Computed values

With HSE06, we obtain for monoclinic TlMn3AlO8 (space group Cm, monoclinic) a calculated band gap of 1.84 eV.
With r²SCAN, we obtain for rhombohedral Cu11S8 (space group R3m, rhombohedral) a calculated band gap of 0.00 eV.
Calculations on orthorhombic bismuth selenoiodide (BiSeI) (space group Pnma, orthorhombic) with HSE06 yield a calculated band gap of 2.10 eV. In the lab, it shows a band gap of 1.29 eV (powder, diffuse reflectance).
Calculations on I-AuBr (space group I41/amd) with r2SCAN+rVV10 yield a calculated band gap of 2.02 eV.
With HSE06, we obtain for orthorhombic Ca2MnO3 (space group Fddd, orthorhombic) a calculated band gap of 4.33 eV.
Calculations on orthorhombic CuZnMnO4 (space group Imma, orthorhombic) with r²SCAN yield a calculated band gap of 0.59 eV.
Calculations on rhombohedral Pb4SnTeS4 (space group R3m, rhombohedral) with HSE06 yield a calculated band gap of 0.63 eV.
Calculations on tetragonal RbBiF4 (space group I4_1md, tetragonal) with HSE06 yield a calculated band gap of 6.34 eV.
With HSE06, we obtain for hexagonal cesium carbonate (Cs2CO3) (space group P6_3/mmc, hexagonal) a calculated band gap of 4.89 eV.
Calculations on cubic lead(II) oxide (PbO) (space group P2_13, cubic) with HSE06 yield a calculated band gap of 3.17 eV. Experiment gives PbO (α-PbO litharge, tetragonal, P4/nmm) a band gap of 1.92 eV.
Calculations on tetragonal CsCuCdTe2 (space group I-4m2, tetragonal) with HSE06 yield a calculated band gap of 2.06 eV.
With r²SCAN, we obtain for monoclinic ZrTaB5 (space group C2/m, monoclinic) a calculated band gap of 0.00 eV.
With GGA-PBE, we obtain for orthorhombic Rh2Sb (space group Pnma, orthorhombic) a calculated band gap of 0.00 eV.
Calculations on hexagonal dihafnium sulfide (Hf2S) (space group P6_3/mmc, hexagonal) (no spin) with HSE06+D3 yield a calculated band gap of 0.00 eV.
With HSE06, we obtain for Cu2CdSiS4 (space group I-42m) a calculated band gap of 2.36 eV. Experiment gives Cu2CdSiS4 (Pmn21) an optical gap of 2.52 eV (at an unstated temperature, by diffuse reflectance spectroscopy).
With r2SCAN+U, we obtain for monoclinic Ni5O6 (space group Cm, monoclinic) a calculated band gap of 0.00 eV.
With HSE06, we obtain for orthorhombic RbNaO (space group Pnma, orthorhombic) a calculated band gap of 3.96 eV.
Calculations on delta-tantalum pentoxide (space group P6/mmm, hexagonal) with HSE06 yield a calculated band gap of 2.52 eV. In the lab, Ta2O5 (phase not stated) shows a band gap of 3.9 eV.
Calculations on orthorhombic Cs2AuBi (space group Cmcm, orthorhombic) with HSE06 yield a calculated band gap of 1.51 eV.
Calculations on monoclinic Sr3EuN2Cl2 (space group Cm, monoclinic) with r²SCAN yield a calculated band gap of 0.07 eV.
With HSEsol, we obtain for rhombohedral Ag2PdBr6 (space group R-3, rhombohedral) a calculated band gap of 1.41 eV.
Calculations on rhombohedral Ac3BN4 (space group R-3c, rhombohedral) with r2SCANh yield a calculated band gap of 1.91 eV.
Calculations on orthorhombic K2Mn3O4 (space group Ibam, orthorhombic) with r2SCAN+rVV10 yield a calculated band gap of 1.48 eV.
Calculations on orthorhombic germanium difluoride (GeF2) (space group P2_12_12_1, orthorhombic) with r2SCAN+rVV10 yield a calculated band gap of 4.43 eV.
Calculations on LuAl3C3 (space group P63/mmc) with r²SCAN yield a calculated band gap of 0.28 eV.
With r²SCAN, we obtain for CsNaO (space group Cmcm) a calculated band gap of 1.47 eV.
With HSE06, we obtain for pyrite-type silica a calculated band gap of 6.47 eV. In the lab, SiO2 (phase not stated) shows a band gap of 9.0 eV (indirect).
Calculations on CuGaSi2As4 (space group Pmn21) (no spin) with r²SCAN yield a calculated band gap of 0.26 eV.
With r2SCAN+U, we obtain for tetragonal HgBeCrF4 (space group P4/n, tetragonal) a calculated band gap of 2.79 eV.
With HSE06, we obtain for tetragonal CsTlAg2Se2 (space group P4mm, tetragonal) a calculated band gap of 1.52 eV.
With r²SCAN, we obtain for FeRhF6 (space group Fm-3m) a calculated band gap of 1.46 eV.
With r²SCAN, we obtain for orthorhombic CeGdNi2 (space group Amm2, orthorhombic) a calculated band gap of 0.00 eV.